TeSe4 [Cc]; HSE06; theoretical bandgap energy 1.23 eV [lab value: Te0.2Se0.8 (alloy, P3121): band gap = 1.53 eV (film, transmittance and reflectance)]
PdSe [P63/mmc, #194]; HSE06; theoretical bandgap energy 0.00 eV [lab value: PdSe (B34, P42/m): band gap = 0.2 eV (polycrystal, thermal gap, n-type)]
PbMnIrO6 [P-31c, #163]; HSE06; theoretical bandgap energy 0.65 eV
PdCu3Ga8 [Pm-3m, #221]; r2SCAN; theoretical bandgap energy 0.00 eV
Ca6Rh5O15 [R32, #155]; HSE06; theoretical bandgap energy 1.44 eV
C9H16B9CoP2 [P-1, #2]; HSE06; theoretical bandgap energy 2.85 eV
C18H18O2S2 [P21/c, #14]; HSE06; theoretical bandgap energy 3.97 eV
HfTi3Bi3 [R-3, #148]; r2SCAN; theoretical bandgap energy 0.00 eV
Ba2LaRhO6 [C2/m, #12]; HSE06; theoretical bandgap energy 1.16 eV
CsPbScCl6 [P312, #149]; HSE06; theoretical bandgap energy 4.98 eV
Zr2TiC3 [P-3m1, #164]; HSE06; theoretical bandgap energy 0.00 eV
(N2H6)Cl2 [Pa-3, #205]; r2SCAN+rVV10; theoretical bandgap energy 5.93 eV